First-principles data

formula  space group  case  method  remark  computed band gap Eg [eV]  experiment
Ba3SSe2  P-3m1  -  hybrid DFT (HSE06)  -  2.87  -
MgSnP2O8  C2/m  -1% biaxial strain in the (100) plane  DD-RSH-CAM  -  7.46  -
Rb2PdHg2Cl8  C2/m  -  HSE12  -  3.89  -
LaRu2SiAs  I4mm  +0.5% biaxial strain in the (001) plane  MS-B86bl  -  0.00  -
ordered ZrTiAs0.5Sb0.5  I4mm  -  HSE12s  -  0.00  -
Sr2CdI6  P-31m  at 3 GPa  B1WC  -  3.06  -
Ba3CaMg2  P4/mmm  -  vdW-DF3-opt1  -  0.00  -
InGa2N3  Imm2  at 5 GPa  hybrid DFT (HSE06)  -  2.05  -
WTiSe3Te  P3m1  -4.5% biaxial strain in the (0001) plane, other dimensions held  HSE06+D3(BJ)  -  0.00  -
LaTiBN  P4/nmm  -  r2SCAN+SOC  -  0.00  -
LaCuO  P4/nmm  on the lattice of LaAuO  HISS  -  0.00  -
R-niobium(V) oxide  -  -  mBEEF  -  2.58  Nb2O5 (phase not stated): band gap = 3.4 eV (approximate)
CsBrF2  Pnnm  -  DD-r2SCANH  -  7.96  -
Mg2Al2Te4Se  P-3m1  -0.5% uniaxial strain along [1-100]  ωB97X  -  5.73  -
InAlSe3  R3c  on the lattice of InAlS3  hybrid DFT (HSE06)  -  2.15  -
ordered Cs2HgP0.5As0.5  P-6m2  -  DFT-PBEsol  -  0.00  -
calcite-type magnesium carbonate  -  -1.5% uniaxial strain along [1-100]  hybrid DFT (HSE06)  -  7.09  -
chalcostibite copper antimony disulfide  Pnma  +3% uniaxial strain along [100], other dimensions held  hybrid DFT (HSE06)  -  1.56  unstrained CuSbS2 (Pnma): band gap = 1.4 eV (powder, diffuse reflectance)
CsCoO2  P4/nmm  -  HISS  not the ground state  3.46  -
MgMo2O4  Fd-3m  at 6 GPa  hybrid DFT (HSE06)  -  0.00  -
tetragonal silicon disulfide  I-42d  +1% uniaxial strain along [100]  MN12-SX  -  4.20  -
FeIr7  Fm-3m  at 10 GPa  BEEF-vdW  not the ground state  0.00  -
Rh7Ga  Fm-3m  -  DFT (r2SCAN)  -  0.00  -
LaIn4AgS8  R3m  -  hybrid DFT (HSE06)  -  0.94  -
TiPt4Al3  P4/mmm  -  HSEsol  -  0.00  -
Sr2Ta2O7 (strontium pyrotantalate)  Cmcm  -  RS-DDH  -  5.17  band gap = 4.55 eV (powder)
MgZn7O8  P3m1  -1.5% biaxial strain in the (0001) plane  MGGAC  -  1.62  -
CsKSe  P4/nmm  on the lattice of CsKS  MVS  -  3.46  -
Ag2ZnSiSSe3  Cm  -  DD-r2SCANH  -  1.82  -
Gd3CsNa2S6  C2/m  -  hybrid DFT (HSE06)  -  3.19  -
NaAgLiSb  P6_3mc  +0.5% biaxial strain in the (0001) plane  PBEsol0  -  1.05  -
Ca2LaNbO6  R3  -  r2SCANh  -  5.09  -